Simulation summary

- o-HfO2 (space group Pca21): HSE06@PBE calculated VBM–CBM gap 6.27 eV; vs measured: HfO2 (phase not stated): band gap = 5.9 eV
- Al8P2As3Sb3 (space group P3m1), +2.4% uniaxial strain along [0001]: DFT-r2SCAN average Poisson strain -0.433 %
- In2GaAl2Sb5 (space group R3m): DFT-PBE bulk modulus B 43 GPa
- In2MgHfSe4 (space group P-3m1): DFT-PBE density of states N(E) averaged over approximately EF ± 0.2 eV 0.461 states/eV per atom
- MoSeTe, freestanding sheet, uniaxially strained by +3% along a shortest lattice vector: DFT-PBE lowest optical phonon frequency at Γ (imaginary shown as negative) 131.8 cm^-1
- wurtzite ZnS, under biaxial strain of -0.8% in the (0001) plane: DFT-PBEsol (remark: without LO-TO splitting) highest optical phonon frequency at Γ 340 cm^-1; vs measured: unstrained ZnS (F-43m): highest zone-centre phonon = 276.9 cm⁻¹ (inelastic neutron scattering at room temperature)
- tetragonal LaC2: DFT-PBEsol (remark: without LO-TO splitting) highest optical phonon frequency at Γ 1657 cm^-1
- YCrF7 (space group P21): PBE+U highest spin magnetic moment among all atomic sites 2.020 μ_B
- Ti2ZrNbGe2Si6 (space group C222), under biaxial strain of -1.6% in the (010) plane: DFT-r2SCAN calculated VBM–CBM gap 0.00 eV
- face-centered cubic Ni: EAM (force field) bulk modulus B 180 GPa; vs measured: bulk modulus = 186 GPa (fcc)
- Ba4HfZrNb2O12 (space group P4/mmm): DFT-r2SCAN density of states N(E) averaged over approximately EF ± 0.4 eV 0.214 states/eV per atom
- In2SbAs (space group P-4m2): DFT-PBEsol elastic tensor component C44 29.54 GPa, Poisson's ratio (Hill) 0.297, Vickers hardness (empirical model) 3.413 GPa, isotropic aggregate VP 3.727 km/s, polycrystalline transverse sound velocity 2.002 km/s, Debye temperature (elastic) 211.0 K